Calculated properties

crystal; symmetry; case; theory; V/N [Å^3/atom]; experimental value
RuCuZn2; Fm-3m; -; DFT-r2SCAN; 12.9; -
C6H8N2O2; P21/c; at 1 GPa; HSE06+D3; 8.1; C6H8N2O2 (P21/c) at ambient pressure: volume 9.31 Å³/atom (293 K, diffraction)